DFT results

At the PBEsol level, a sheet of YCl3 shows an electron affinity of 3.30 eV.
According to HSE06, rhombohedral SnZrO3 (#160) (+1% equibiaxial strain in (0001), other strain components zero) has a theoretical direct band gap of 3.706 eV.
According to PBE, hexagonal Fe3GeS4O (#187) ((0001) biaxial strain, ε = +2.4%) has a density of states within about 0.2 eV of the Fermi energy of 0.944 states/eV per atom, a spin polarisation of the electronic states near the Fermi level of -58.81 %, a maximum local spin moment of 3.395 Bohr magnetons, a strain energy Es of 6.703 meV per atom and a mean in-plane normal stress in the tension-positive convention of 2.917 GPa.
According to GW (G0W0 from PBEsol), tetragonal SrAl2HfO6 (#123) (under 6 GPa) has a theoretical electronic band gap of 3.77 eV.
According to r2SCAN, L12 NbZn3 (Pm-3m) has a density of states within about 0.2 eV of the Fermi energy of 0.328 states/eV per atom and an average Fermi velocity of 5.750 10⁵ m/s.
At the r2SCAN level, EuRh2As2 (I4/mmm) (on the lattice of EuFe2As2) shows a magnetic moment per atom of 1.39 μB per atom.
According to PBEsol, orthorhombic GaAl2AsSb2 (#44) (remark: doubtful) has a me* of 0.15 m_e.
Experimentally, unstrained RuBr3 (P63/mcm) has a volume of 26.69 Å³/atom (293 K, diffraction). According to LDA, RuBr3 (P63/mcm) (-2.4% biaxial strain in the (0001) plane) has a mean atomic volume of 22.3 Å^3/atom.